Calculated properties

According to HSE, Ge1 H1 P1 (P2₁3) has a calculated E_g^dir of 3.16 eV.

At the HSE level, ZnIr2S4 (Fd-3m) shows a calculated energy gap of 2.1 eV.

At the r²SCAN+rVV10 level, K2 O3 Rb2 (Cmmm) shows a mean atomic volume of 26 Å^3/atom.

According to HSE, Li2 S4 Si1 Zn1 (I4̄) has a mean atomic volume of 19 Å^3/atom.

At the r²SCAN+rVV10 level, Ba1 C2 Na2 O6 (R3̄) shows a ΔH_f of -2.1 eV/atom.

At the HSE level, Ge1 K1 P1 (P4̄3m) shows a calculated energy gap of 1.3 eV.

According to r²SCAN+rVV10, Rb1 S1 (P6̄2m) has a theoretical density of 2.88 g/cm³, a formation energy ΔE_cp relative to the most competing phases of -33 meV per atom and an atomisation energy per atom of 3.06 eV/atom. Experimentally, Rb1 S1 (phase not stated) has a density of 2.79 g/cm³.

At the r²SCAN level, Ba1 Ca1 Li2 N2 (P4̄m2) shows a ΔH_f of -0.6 eV/atom.

According to r²SCAN+rVV10, F7 Li5 Na2 (P1̄) has a ΔH_f of -3.1 eV/atom.

At the r²SCAN level, Cl6 Cr1 Na3 (P3̄1c) shows a calculated energy gap of 2.8 eV.

According to r²SCAN, YAgTe2 (Fd-3m) has a theoretical density of 6.39 g/cm³, a formation energy ΔE_cp relative to the most competing phases of 69 meV per atom and an atomisation energy per atom of 3.91 eV/atom. Experimentally, YAgTe2 (trigonal, CuScS2 type, P3m1) has a density of 6.6 g/cm³ (X-ray).

According to HSE, Li3AlS3 (P21) has a calculated energy gap of 5.0 eV.

According to HSE, TlTcO₄ (thallium pertechnetate) (I4₁/amd) has a calculated E_g^dir of 3.27 eV.

At the GGA-PBEsol level, Mn5Si3-type Zr₅Si₃ (compare: mixture) shows a volume V from the PBE functional revised for solids (PBEsol) of 18.77 Å^3/atom and a formation energy calculated with the PBEsol functional of -0.891 eV/atom. As measured, it has a volume of 18.71 Å³/atom (diffraction) and a formation enthalpy of -146.7 kcal/mol (298 K).

According to r²SCAN, Bi7 In1 Sn1 (R3̄m) has a ΔH_f of 0.0 eV/atom.

At the GGA-PBE level, Ba1 La2 Ni1 O5 (I4/mcm) shows a ΔH_f of -2.6 eV/atom.

According to r²SCAN+rVV10, Cu2 Gd1 Pt1 Zn2 (Imm2) has a ΔH_f of -0.5 eV/atom.

At the r²SCAN level, VTe₂ (vanadium ditelluride) (R3m) shows a ΔH_f of -0.4 eV/atom.

According to HSE, KLiMoO₄ (lithium potassium molybdate) (P6₃) has a calculated energy gap of 6.0 eV.

According to r²SCAN+U, K2Fe2Cr3O9 (P2) has a magnetization M of 0.0 μ_B/atom.

At the r²SCAN level, Cl2 Cu5 Fe3 S6 (I4̄3m) shows a maximum magnetic moment on an individual atom of 3.35 μB, a magnetization of 0.00 T and a magnetic energy difference ΔE = E_other − E_FM (lowest-energy other order) of -399 meV per magnetic atom.

According to GGA-PBE, Ni9 P8 (Fm3̄m) has a calculated energy gap of 0.0 eV.

According to r²SCAN, CuNiMn6O12 (P1) has a theoretical density of 5.54 g/cm³, a formation energy ΔE_cp relative to the most competing phases of 27 meV per atom, an atomisation energy per atom of 4.94 eV/atom and a DOS(E_F) of 0.43 per eV per atom.

At the r²SCAN level, KFeAs2 (Cm) shows a maximum magnetic moment on an individual atom of 2.95 μB, a magnetization of 0.00 T, a magnitude of the spin polarisation P at the Fermi energy of 0.0 % and a magnetic energy difference ΔE = E_other − E_FM (lowest-energy other order) of -329.5 meV per magnetic atom.

At the an optimally tuned hybrid (PBE-based) level, alpha-CsCl (Pm-3m) shows a tuned short-range Fock exchange fraction α of 46.4 % and a mean-square spread of the Wannier orbital chosen for optimal tuning of 1.88 Å².

At the r²SCAN level, Li1 Mn1 P1 (Pnma) shows a ΔH_f of -0.7 eV/atom.

At the r²SCAN level, MgNiIrGa (F-43m) shows a bulk elastic modulus of 168 GPa.

According to GGA-PBE, B4 Ho1 V1 (P6/mmm) has a ΔH_f of -0.7 eV/atom.

At the r²SCAN level, Cl6 Li1 V2 (Pnnm) shows a magnetization M of 0.6 μ_B/atom.

At the GGA-PBE level, Cu4 In1 Yb1 (F4̄3m) shows a ΔH_f of -0.2 eV/atom.

At the r²SCAN level, BaCu2S2 (I4/mmm) shows a formation energy ΔE_cp relative to the most competing phases of 12 meV per atom.

According to r²SCAN+rVV10, As4 Sr3 Zn2 (C2/m) has a magnetization M of 0.0 μ_B/atom.